Crystal	Symmetry	System	lab value	Method	Remark	Volume [Å³/atom]
θ-Al₂Cu	-	+2.4% biaxial strain in the (100) plane	unstrained Al2Cu (I4/mcm): volume = 14.96 Å³/atom (diffraction)	DFT (r2SCAN)	-	14.8
Mg8S3O2SeTe2	Pmm2	-	-	SevenNet-l3i5 (machine-learned potential)	doubtful: it relaxed to a cell whose proportions differ from the given one's by over 8%	22.5
TiNbRh6Pb4	Cmmm	-	-	DFT (r2SCAN)	-	17.6
MoNi₁₁Y	Imm2	-	-	DFT (PBE)	-	12.3
C₂₆H₁₀N₄	P-1	at 6 GPa	C26H10N4 (P-1) at ambient pressure: volume = 12.45 Å³/atom (100 K, diffraction)	rVV10	doubtful: the cell isn't fully relaxed	8.7
infinite-layer CaCuO₂	-	-	-	DFT (LDA)	-	11.1
ordered Ta₀.₅Nb₀.₅Si	R-3m	-	-	DFT (r2SCAN)	-	16.9
C15 ZrCo2	Fd-3m	+0.5% biaxial strain in the (001) plane	unstrained ZrCo2 (Fd-3m): volume = 13.89 Å³/atom (diffraction)	DFT (PBEsol)	-	13.2
CoNi₅Pt₄	P4/mmm	-	-	DFT (LDA)	-	12.1
Ca₅Cd₄Pd	P4/mmm	-	-	DFT (r2SCAN)	-	26.4
ClHSTi	R3m	+1.6% biaxial strain in the (0001) plane	-	rVV10	-	15.4
HfPd₂Ti₂Zr	I4/mmm	I4/mmm order with 80% unlike pairs	-	DFT (r2SCAN)	-	17.8
lonsdaleite (C)	P63/mmc	-	volume = 5.66 Å³/atom (diffraction)	SCC-DFTB (tight binding)	-	5.6
Ir3Cd7	Im-3m	-1.5% biaxial strain in the (111) plane	-	DFT (PBEsol)	-	20.2
LaY2O4	Cmcm	-0.75% biaxial strain in the (001) plane	-	hybrid DFT (HSE06)	-	14.6
HfIn₂Rh₄Si	P4/mmm	+2% biaxial strain in the (001) plane	-	r2SCAN+SOC	-	15.8
Cu₃Ni₂	Immm	+1% biaxial strain in the (100) plane	-	MACE-MPA-0 (machine-learned potential)	-	11.6
In₄Se₈Sn	R3m	-1.5% uniaxial strain along [1-100]	-	DFT (PBEsol)	-	26.8
Au₈Cr	I4/mmm	-	-	DFT (PBEsol)	-	16.7
NaH2I	P21/m	-	-	rev-vdW-DF2	-	24.3
C7H7FO4	P-1	-	-	SevenNet-0+D3(BJ) (machine-learned potential)	-	10.1
Ag₂BiIn₅Ni₂	P3m1	at 1.5 GPa	-	PET-OMat-S (machine-learned potential)	-	21.3
AlV₃	P4/mmm	-	-	DFT (PBEsol)	-	13.5
Ru₃V	Imm2	-	-	mBEEF	-	13.2